Task: estimate the DFT (PBEsol) result for Cs2PbCl2Br2 (I4/mmm).
Answer: formation energy -1.64 eV atom⁻¹

Q: What does hybrid DFT (HSE06) give for AuAgSb(110) surface (F-43m) (slab thickness = 9.1 Å) (remark: doubtful)?
A: The density of states N(E) averaged over approximately E_F ± 0.2 eV is 0.310 states/eV per atom.

Task: estimate the HSE12s result for Cu2GeSTe2 (Cm).
Answer: density of states N(E) averaged over approximately E_F ± 0.4 eV 0.191 states/eV per atom

Task: estimate the mBEEF result for ThCd2(10-11) surface (P6/mmm) (slab thickness = 8.0 Å) (remark: doubtful: it includes the strain energy of another functional's geometry).
Answer: surface formation energy 0.90 J/m²

Q: What does DFT (PBEsol) give for Nb4RhPt3(110) surface (P4/mmm) (slab thickness = 9.9 Å)?
A: The density of states N(E) averaged over approximately E_F ± 0.2 eV is 0.922 states/eV per atom.

Task: estimate the hybrid DFT (HSE06) result for the Mg_Ni defect in Ni2InO4 (I4_1/amd) (1 in every 8 substituted) (remark: doubtful: the cell isn't fully relaxed).
Answer: ΔE_sub -3.81 eV

Task: estimate the HISS result for CdSn4Se5(110) surface (I4/m) (slab thickness = 13.2 Å).
Answer: calculated band gap 1.06 eV

Q: What does HSE12s give for Y7ScSi8 (Pmm2) (intermediate pair)?
A: The density of states N(E) averaged over approximately E_F ± 0.4 eV is 0.433 states/eV per atom.

Q: What does PET-OMat-S (machine-learned potential) give for the Re_Zn defect in InGaZnO4 (IGZO) (R3m) (1 in every 4 substituted)?
A: The ΔE_sub is 4.89 eV.

Q: What does hybrid DFT (HSE06) give for LaCu2SnSb(110) surface (P4/nmm) (slab thickness = 8.8 Å) (remark: doubtful: it includes the strain energy of another functional's geometry)?
A: The surface formation energy is 0.86 J/m².

Q: What does hybrid DFT (HSE06) give for TaMoIr3Co3 (Amm2)?
A: The calculated band gap is 0.00 eV.

Task: estimate the optB88-vdW result for a sheet of HfPt2Se3Te3 (Cm) (1 layer).
Answer: calculated band gap 0.20 eV

Task: estimate the mBEEF result for Mg substituting for Zn (site 1 of 6) in AgZn3InS5 (P1) (1 in 12) (remark: doubtful: it includes the strain energy of another functional's geometry).
Answer: ΔE_sub -1.49 eV

Q: What does r2SCAN+D3(BJ)-ATM give for RbScTe2(11-20) surface (R-3m) (slab thickness = 4.3 Å)?
A: The electron affinity χ is 2.86 eV.

Task: estimate the DFT (r2SCAN) result for wurtzite mercury selenide (P6_3mc).
Answer: K_0 50 GPa
In experiments on HgSe (F-43m), the bulk modulus is 50 GPa.

Q: What does DFT (r2SCAN) give for Ca2Pd2Cu (Immm)?
A: The volume is 20.5 Å³/atom.

Task: estimate the DFT (r2SCAN) result for the (001) surface of Sc5TiIn6 (Immm) (13.3 Å film).
Answer: E_vac − E_F 3.89 eV

Task: estimate the hybrid DFT (HSE06) result for Hf2TaGe6 (C222) (remark: doubtful: it includes the strain energy of another functional's geometry).
Answer: formation energy -0.41 eV atom⁻¹

Task: estimate the MACE-MPA-0+D3(BJ) (machine-learned potential) result for Cu2Sb2SeSTe2 (P2/m).
Answer: volume 24.3 Å³/atom

Task: estimate the optB88-vdW result for Mg2YAs2(0001) surface (P-3m1) (slab thickness = 13.7 Å) (remark: doubtful: it includes the strain energy of another functional's geometry).
Answer: surface formation energy 0.72 J/m²

Task: estimate the r2SCAN-L result for the neutral v_S defect (site 3 of 10) in NbW4S10 (Cm) (30-atom supercell, referenced to the pure elements) (remark: doubtful: it includes the strain energy of another functional's geometry).
Answer: defect formation enthalpy ΔH_f 3.03 eV

Q: What does hybrid DFT (HSE06) give for Pd substituting for Pt in Pt3Bi2Se2 (I213) (1 in 12)?
A: The density of states N(E) averaged over approximately E_F ± 0.4 eV is 0.203 states/eV per atom.

Task: estimate the DFT (PBEsol) result for the (11-20) facet of Ca2NH (calcium nitride hydride) (R-3m) (slab thickness = 3.5 Å).
Answer: ionisation energy 2.64 eV

Q: What does hybrid DFT (HSE06) give for Tl2ReCl6(111) surface (Fm-3m) (slab thickness = 5.6 Å) (remark: not the ground state)?
A: The average nearest-neighbor distance is 2.554 angstrom, the vertical distance between the film's topmost and bottommost nuclei is 2.706 angstrom and the shortest interatomic contact is 2.360 angstrom.

Task: estimate the DFT (r2SCAN) result for MnCrFe4Pt2Pd4 (P-1) (remark: doubtful: it includes the strain energy of another functional's geometry).
Answer: formation energy -0.19 eV atom⁻¹

Task: estimate the DFT (r2SCAN) result for Cu2ZnGa2Se2S3 (Cm).
Answer: volume 20.0 Å³/atom

Q: What does r2SCAN+SOC give for the neutral v_Sc defect in Mg9LaSc2 (C2/m) (36-atom simulation cell)?
A: The density of states N(E) averaged over approximately E_F ± 0.4 eV is 0.781 states/eV per atom.

Task: estimate the BEEF-vdW result for SrGeOSe2 (P2_12_12_1).
Answer: electron effective mass 0.34 m0

Task: estimate the DFT (r2SCAN) result for the (110) surface of Mg2PdAu8 (C2/m) (3.9 Å film) (remark: doubtful: the cells may differ in a second way, such as a distortion that only some of them made, so their differences needn't come from the stated change).
Answer: E_vac − E_F 4.47 eV

Task: estimate the r2SCAN+D3(BJ)-ATM result for TiNb4(001) surface (C2/m) (slab thickness = 8.3 Å).
Answer: E_vac − E_F 3.56 eV

Q: What does DFT (r2SCAN) give for a neutral Sc vacancy in YScInAl (P4mm) (32-atom cell, from the pure elements)?
A: The defect formation enthalpy ΔH_f is 1.18 eV.

Q: What does hybrid DFT (HSE06) give for InGa3SbAs3 (Pmm2) (remark: doubtful: two programs disagree under PBEsol)?
A: The lattice parameter c is 11.83 angstrom.